Computed values

Compound	Space group	System	Theory	Remark	Result	lab value
Co2NiSi6	Immm	(100) surface, 7.5 Å film	LDA	-	E_vac − E_F 5.21 eV	-
Fe₇Nb₅Ta	R3m, #160	-	SevenNet-l3i5 (machine-learned potential)	-	aggregate shear-wave velocity V_S 2.628 km s⁻¹; θ_D from elastic constants 363.1 K	-
zinc-blende cadmium(II) telluride	-	-	PBEsol	-	formation energy -0.38 eV atom⁻¹	formation enthalpy = -92.5 kJ/mol, or -0.479 eV/atom (single crystal, 298 K)
AgBiBr₄CsI₂K	I4̄m2, #119	-	WC	doubtful: it includes the strain energy of another functional's geometry	formation energy -1.11 eV atom⁻¹	-
Co₄NbTi	F4̄3m, #216	-	AM05	-	mean density of states in a window of roughly ±0.4 eV centred on E_F 1.542 states/eV per atom; spin polarization near the Fermi level -10.46 %; highest spin moment of any atom 0.422 μB	-
(112̄0)-oriented AuGeSc surface	P6₃mc, #186	6.5 Å film	PBEsol	-	mean density of states in a window of roughly ±0.2 eV centred on E_F 0.754 states/eV per atom	-
MgZn2-type Au₂K	-	-	PBE	-	volume per atom 23.6 Å3/atom	volume = 22.34 Å³/atom (diffraction)
N₆Nb₃Ta₂Zr	Cm, #8	neutral Va_N (next to 5 Nb and 1 Zr), 36-atom cell	r²SCAN	-	mean density of states in a window of roughly ±0.4 eV centred on E_F 0.283 states/eV per atom	-
TiNbRu4Al2	R-3m	-	PBEsol	doubtful: it includes the strain energy of another functional's geometry	formation energy -0.69 eV atom⁻¹	-
Al₂GeSiY₂	C2/m, #12	As_Ge, 25% As	PBE	-	mean density of states in a window of roughly ±0.4 eV centred on E_F 0.303 states/eV per atom	-
(112̄0)-oriented CuPt-ordered AlAs₂Ga surface	-	4.0 Å film	PBE	-	electron affinity (EA) 3.71 eV	-
3R-MoSSe	-	2D slab, 4 layers	PBE+D3(BJ)	doubtful	electron affinity (EA) 5.72 eV	-
Al₂Ga₂GePd	R3m, #160	-	PET-OMat-S (machine-learned potential)	without LO-TO splitting	highest Γ-point phonon frequency 276 cm^-1	-
C15 HfZn2	Fd-3m	Ti substituting for Hf, 1 in 8	vdW-DF-cx	doubtful: it includes the strain energy of another functional's geometry	energy of substitution 0.07 eV	-
Cu₂LaSi₂	I4/mmm, #139	As_Si, 1 in 10	PET-OMat-S (machine-learned potential)	-	energy of substitution -0.27 eV	-
Ag₂Pd	C2/m, #12	-	PBE	-	mean density of states in a window of roughly ±0.2 eV centred on E_F 0.298 states/eV per atom	-
NbS₄W	P6̄m2, #187	neutral W_Nb, 24-atom cell	LDA	doubtful	mean density of states in a window of roughly ±0.4 eV centred on E_F 0.287 states/eV per atom	-
CdMgSe₂	R3m, #160	-	r²SCAN	-	computed band gap E_g 1.86 eV	-
MnSTe	Pca21	(100) surface, 5.9 Å film	MACE-MPA-0 (machine-learned potential)	-	surface energy γ 0.23 J/m²	-
zirconium titanate	I4₁/a, #88	-	PBEsol	-	reciprocal of the direction-averaged inverse hole effective mass 1.665 m_0	-
GeO₈Si₃	C2/m, #12	-	PBE0	-	computed largest spacing between adjacent energy levels near the Fermi level 6.723 eV; computed occupied-unoccupied gap 6.723 eV	-
CdHg₃MgS₅	Imm2, #44	-	PBEsol	-	volume per atom 24.6 Å3/atom	-
(1 0 0)-oriented CuNi surface	C2/m, #12	4.0 Å film	PBEsol	-	surface energy γ 1.97 J/m²	-
C₄GeSi₂Sn	Pm, #6	neutral Va_C (next to 1 Ge, 1 Si and 2 Sn), 32-atom cell, from the pure elements	PET-MAD-S 1.6 (machine-learned potential)	-	E_form 0.64 eV	-
poitevinite (CuH₂O₅S)	-	-	LDA+U	-	highest spin moment of any atom 0.750 μB	-
NaSScTe	R3m, #160	-	PBE	-	B_0 41 GPa	-
BaCsI₃	Pnma, #62	-	PBEsol	-	computed E_g^dir 3.617 eV	-
(112̄0)-oriented HgSe₂Zn surface	P3m1, #156	6.2 Å film	PBEsol	-	surface energy γ 0.23 J/m²	-
Al₂As₂Ga₃P₃	Cm, #8	Si_Ga (next to 4 As), 1 in 9	PBEsol	-	a 6.783 angstrom; unit-cell edge length b 3.920 angstrom; c 16.07 angstrom; average distance from the impurity site to the 4 nearest atoms 2.375 angstrom; relative change in volume per atom -0.256 %	-
La₃LuO₁₄Zr₄	R3̄m, #166	-	PBEsol	-	B_0 171 GPa	-
CoNiSi4	Fddd	neutral Ni vacancy, 24-atom cell, from the pure elements	r²SCAN	doubtful: it includes the strain energy of another functional's geometry	E_form 2.95 eV	-
In₂SeTe	-	2D slab	r²SCAN	-	computed band gap E_g 1.68 eV	-